Crystal; Symmetry; System; Functional; Remark; Result; experiment
Cd2Ir2AlSn3; Cm; -; vdW-DF-C09; doubtful: it includes the strain energy of another functional's geometry; mixing energy relative to CdIrSn2 and CdIrAl2 in the Cmcm structure -1.879 meV atom⁻¹; -
rhombohedral ZnSrO2; R-3m, rhombohedral; N substitutional on O, 1-in-14 replacement; AM05; -; "theoretical largest spacing between adjacent energy levels near the Fermi level 1.599 eV; theoretical energy separation between the highest filled and lowest empty states 0.000 eV"; ZnSrO2 (Pnma): band gap 3.95 eV (nanostructure, optical absorption edge)
tetragonal AlPd3; I4/mcm, tetragonal; -; PBEsol; -; lowest Γ-point phonon frequency excluding acoustic modes (imaginary reported as negative) 70.01 cm⁻¹; -
triclinic AgCr3O8; P-1, triclinic; vanadium substitutional on Cr (6-fold site), 1-in-9 replacement; PBEsol; doubtful: it relaxed to a cell whose proportions differ from the given one's by over 8%; "total spin magnetic moment of the cell 7.722 μ_B; maximum local spin moment 2.129 μ_B"; -